Computed values

Task: estimate the PBE+D3(BJ) result for InGa₃Se₂S₂ (P3m1, trigonal).
Answer: hole conductivity effective mass (directional harmonic mean) 0.296 m0

Task: estimate the WC result for TaNbV₂O₁₀ (Pm, monoclinic) (under biaxial strain of +1% in the (100) plane, other dimensions fixed).
Answer: hole conductivity effective mass (directional harmonic mean) 4.015 m0

Task: estimate the LDA result for proustite silver thioarsenite (+3% [0001] uniaxial strain).
Answer: hole conductivity effective mass (directional harmonic mean) 0.485 m0

Q: What does optB88-vdW give for HfSi₃O₈ (C2, monoclinic) (at the lattice parameters of GeSi₃O₈) (remark: doubtful)?
A: The hole conductivity effective mass (directional harmonic mean) is 2.646 m0.

Q: What does SCAN give for Hf₂ZrSiO₈ (P2, monoclinic) (at the lattice parameters of Hf₂ZrTiO₈) (remark: doubtful)?
A: The hole conductivity effective mass (directional harmonic mean) is 3.715 m0.

Q: What does RPBE give for SiGeO₄ (P2₁, monoclinic) ((001) biaxial strain, ε = -3%) (remark: doubtful)?
A: The hole conductivity effective mass (directional harmonic mean) is 3.402 m0.

Q: What does r2SCAN give for pyrochlore Lu2Hf2O7 (Fd-3m) (remark: doubtful)?
A: The hole conductivity effective mass (directional harmonic mean) is 0.783 m0.

Task: estimate the PBEsol result for Pb3ZrSn2O9 (Pmm2) (+0.5% biaxial strain in the (001) plane) (remark: doubtful).
Answer: hole conductivity effective mass (directional harmonic mean) 0.779 m0

Task: estimate the PBEsol result for orthorhombic ZnGeN2 (Pna21) (+4.5% biaxial strain in the (001) plane).
Answer: hole conductivity effective mass (directional harmonic mean) 0.358 m0, E_strained − E_unstrained 50.09 meV per atom and average in-plane normal stress (+ tensile, − compressive) 14.86 GPa

Task: estimate the PBEsol result for InScN₂ (P3m1, trigonal) (at the lattice parameters of YScN₂).
Answer: hole conductivity effective mass (directional harmonic mean) 0.419 m0

Q: What does PW91 give for Sc₅In₃N₈ (Pmm2, orthorhombic) (uniaxial [010] strain of +2.4%, laterally clamped) (remark: doubtful)?
A: The hole conductivity effective mass (directional harmonic mean) is 0.628 m0.

Q: What does PBE+D3(BJ) give for Zn₂Sn₃O₈ (C2/m, monoclinic) (at 4.5 GPa) (remark: doubtful)?
A: The hole conductivity effective mass (directional harmonic mean) is 7.035 m0.

Q: What does PBEsol give for In₂GaAlO₆ (R3, rhombohedral) (+1% [0001] uniaxial strain)?
A: The hole conductivity effective mass (directional harmonic mean) is 1.638 m0, the E_strained − E_unstrained is 0.558 meV per atom and the uniaxial tensile stress (negative in compression) is 2.031 GPa.

Q: What does GLLB-SC give for Ga₃AlPAs₃ (Amm2, orthorhombic) (+0.8% [010] uniaxial strain)?
A: The hole conductivity effective mass (directional harmonic mean) is 0.166 m0.

Q: What does vdW-DF2 give for BaSrSb₄O₁₂ (P2/m, monoclinic) (+2.25% [100] uniaxial strain) (remark: doubtful)?
A: The hole conductivity effective mass (directional harmonic mean) is 3.008 m0.

Q: What does PBE give for Zn₂SO (Cm, monoclinic) ([001], [100] shear strain component = +4.5%)?
A: The hole conductivity effective mass (directional harmonic mean) is 0.479 m0.

Q: What does r2SCAN give for Cd₄SeTe₃ (Pmm2, orthorhombic) ((100) biaxial strain, ε = -3%)?
A: The hole conductivity effective mass (directional harmonic mean) is 0.231 m0 and the average in-plane normal stress (+ tensile, − compressive) is -2.015 GPa.

Q: What does PBE give for KMgScN2 (P-4m2) (at 3 GPa)?
A: The hole conductivity effective mass (directional harmonic mean) is 1.696 m0.

Q: What does PBEsol give for bismuth oxyselenide (Bi₂O₂Se) (I4/mmm, tetragonal)?
A: The hole conductivity effective mass (directional harmonic mean) is 0.481 m0.
Measurements on Bi2O2Se (I4/mmm) find a hole mass of 2.41 m_e (single crystal, longitudinal, ARPES).

Task: estimate the PBE result for TiGeO₄ (P4̄2₁m, tetragonal) (at the lattice parameters of SnGeO₄).
Answer: hole conductivity effective mass (directional harmonic mean) 1.849 m0

Q: What does PBE give for Pb₄Nb₂O₉ (P3̄m1, trigonal)?
A: The hole conductivity effective mass (directional harmonic mean) is 1.535 m0.

Task: estimate the PBEsol result for InAlO₃ (R32, rhombohedral) (remark: doubtful).
Answer: hole conductivity effective mass (directional harmonic mean) 1.711 m0

Q: What does PBEsol give for orthorhombic perovskite strontium zirconate (Pnma, orthorhombic) (remark: doubtful)?
A: The hole conductivity effective mass (directional harmonic mean) is 3.267 m0.

Q: What does PBE+D3 give for In₄Ga₄P₅As₃ (Cm, monoclinic)?
A: The hole conductivity effective mass (directional harmonic mean) is 0.072 m0.

Task: estimate the AM05 result for Tl2CO3 (C2/m) (+4.5% biaxial strain in the (010) plane) (remark: doubtful).
Answer: hole conductivity effective mass (directional harmonic mean) 3.247 m0

Q: What does revPBE give for LaCuSbCl (R3m, rhombohedral)?
A: The hole conductivity effective mass (directional harmonic mean) is 1.804 m0.

Task: estimate the r2SCAN result for Li₄GeCO₆ (C2, monoclinic).
Answer: hole conductivity effective mass (directional harmonic mean) 2.296 m0

Task: estimate the PBEsol result for In3GaAl2N6 (Cm).
Answer: hole conductivity effective mass (directional harmonic mean) 0.368 m0

Q: What does SCAN give for glaserite-type K₃NaSe₂O₈ (P3̄m1, trigonal) (remark: doubtful)?
A: The hole conductivity effective mass (directional harmonic mean) is 5.472 m0.

Q: What does r2SCAN give for PbSe (Cmcm) (remark: doubtful)?
A: The hole conductivity effective mass (directional harmonic mean) is 0.186 m0.
As measured, PbSe (Fm-3m) has a hole mass of 0.34 m_e (300 K).

Task: estimate the PBE result for Cd₂Zn₃Se₄Te (Imm2, orthorhombic) ((001) biaxial strain, ε = -3%) (remark: doubtful).
Answer: hole conductivity effective mass (directional harmonic mean) 0.536 m0

Q: What does r2SCAN give for Sc4In3YN8 (Pm) (+1.6% biaxial strain in the (001) plane)?
A: The hole conductivity effective mass (directional harmonic mean) is 0.781 m0 and the average in-plane normal stress (+ tensile, − compressive) is 6.673 GPa.